When tetragonal Br1 C2 Cs1 N2 Pd1 in I4/mmm (at 8 GPa) is calculated with hybrid DFT (HSE06), the theoretical VBM–CBM gap is 1.8 eV. When monoclinic strontium pyroniobate in C2/m is calculated with hybrid DFT (HSE06), the theoretical VBM–CBM gap is 5.6 eV. When Sr2Nb2O7 (layered perovskite, Cmc21) is measured, the band gap is 3.9 eV. We ran DFT (r2SCAN) on tetragonal Ag1 As2 Sc3 Te2 in P-4m2 and found that its theoretical VBM–CBM gap is 1.1 eV. When tetragonal Mg1 Pt3 in I4/mmm is calculated with DFT-LDA, the theoretical VBM–CBM gap is 0.0 eV. We ran HSE12s on orthorhombic Ag7 Cu1 in Fmmm and found that its theoretical VBM–CBM gap is 0.0 eV. When ScTiPbN in P-3m1 (P-3m1 order with 0% unlike pairs) is calculated with optB86b-vdW, the theoretical VBM–CBM gap is 0.0 eV. When Na3NiO2 in P42/mnm (spins alternating (001) planes) is calculated with hybrid DFT (HSE06) (remark: doubtful), the theoretical VBM–CBM gap is 3.0 eV. When tetragonal Ca2 Pt4 Si3 Ta1 in P-4m2 is calculated with optB86b-vdW, the theoretical VBM–CBM gap is 0.0 eV. We ran DD-RSH-CAM on alpha-sodium monouranate (+4.5% shear strain between [100] and [010]) and found that its theoretical VBM–CBM gap is 6.0 eV. We ran PBEsol+D3 on In2Al4PSb5 in Cm and found that its theoretical VBM–CBM gap is 0.4 eV. When tetragonal Ag5 Li3 in P4/mmm (+1% biaxial strain in the (110) plane, other dimensions held) is calculated with DFT (r2SCAN), the theoretical VBM–CBM gap is 0.0 eV. We ran DFT (r2SCAN) on CaZrPb2O6 in P4mm and found that its theoretical VBM–CBM gap is 1.4 eV. When rhombohedral Cd5 Pb2 S6 Se1 in R3m is calculated with DFT (PBEsol), the theoretical VBM–CBM gap is 1.0 eV. When rhombohedral C1 Mo2 Sn1 in R3m is calculated with PBEsol+DMFT, the theoretical VBM–CBM gap is 0.0 eV. We ran hybrid DFT (HSE06) on Ba4Zn6TlInSn8 in I-42m and found that its theoretical VBM–CBM gap is 0.0 eV. We ran evGW0@r2SCAN on LiVRuSi in F-43m (on the lattice of LiTaRuSi) and found that its theoretical VBM–CBM gap is 0.6 eV. When orthorhombic Ba1 Ca1 Cd1 Sb2 in Cmc2<sub>1</sub> (+3% uniaxial strain along [100], other dimensions held) is calculated with hybrid DFT (HSE06), the theoretical VBM–CBM gap is 0.6 eV. We ran hybrid DFT (HSE06) on KIBr2 in P63/mmc and found that its theoretical VBM–CBM gap is 2.9 eV. When monoclinic Al4 Ba1 O7 in C2/c (+3.6% uniaxial strain along [001]) is calculated with DFT (PBEsol), the theoretical VBM–CBM gap is 3.8 eV. We ran LDA (VWN) on 1T-PdSe2 in P-3m1 and found that its theoretical VBM–CBM gap is 0.0 eV. As measured, PdSe2 (layered pentagonal, Pbca) has a band gap of 0.49 eV (300 K, photoconductor spectral response). We ran mBEEF on trigonal Co1 Cu2 in P-3m1 (-1.5% biaxial strain in the (0001) plane) and found that its theoretical VBM–CBM gap is 0.0 eV. When tetragonal As2 Au1 In3 Se2 in P-4m2 is calculated with PBE0 (remark: doubtful: the k-mesh, or the interpolation on it, may be too coarse), the theoretical VBM–CBM gap is 0.7 eV. When Cd7S3Te4 in R3m is calculated with hybrid DFT (HSE06), the theoretical VBM–CBM gap is 0.9 eV. We ran hybrid DFT (HSE06) on orthorhombic Pd1 Si1 Zr1 in Pnma (+4.5% biaxial strain in the (001) plane, other dimensions held) and found that its theoretical VBM–CBM gap is 0.0 eV.